Computed values

When a Si-for-Bi substitution in GeBiTe3 (space group P21/m, #11) (Si doping level: 12.5%) is calculated with optB88-vdW, the average DOS within approximately ±0.4 eV of the Fermi level is 0.605 states/eV per atom. When a Zr-for-Ti substitution in L12 TiIr3 (substitution level 1/8) is calculated with r2SCAN, the average DOS within approximately ±0.4 eV of the Fermi level is 0.705 states/eV per atom. When the neutral C self-interstitial in Hf5VC2N4 (space group P3m1, #156) (calculated in a cell of 48 atoms) is calculated with r²SCAN+rVV10, the average DOS within approximately ±0.4 eV of the Fermi level is 0.307 states/eV per atom. When the (001) surface of Pb2SeTe (space group I41/amd) (9.4 Å film) is calculated with PBEsol, the computed electronic band gap is 0.3 eV. Measurements on bulk PbSe0.5Te0.5 (alloy, Fm-3m) find a band gap of 0.3 eV (300 K, optical gap). When a slab model of the (100) surface of RuZn3 (roughly 7 Å in thickness, outermost Zn sites occupied by Ag) is calculated with r2SCAN, the magnetization M is 0.3 Bohr magnetons per atom. We ran OFR2 on a neutral vacant Ag site in Sc4Ir3Ag (space group P4/mmm, #123) (calculated in a cell of 32 atoms) (remark: doubtful) and found that its average DOS within approximately ±0.4 eV of the Fermi level is 0.476 states/eV per atom. When a neutral Au interstitial in Ti4AuSiN2 (space group P-6m2) (32-atom cell) is calculated with SOGGA, the average DOS within approximately ±0.4 eV of the Fermi level is 0.536 states/eV per atom. When the (101) surface of Mg5Y (space group P4/mmm) (10.0 Å film) is calculated with r2SCAN, the average DOS within approximately ±0.2 eV of the Fermi level is 0.736 states/eV per atom.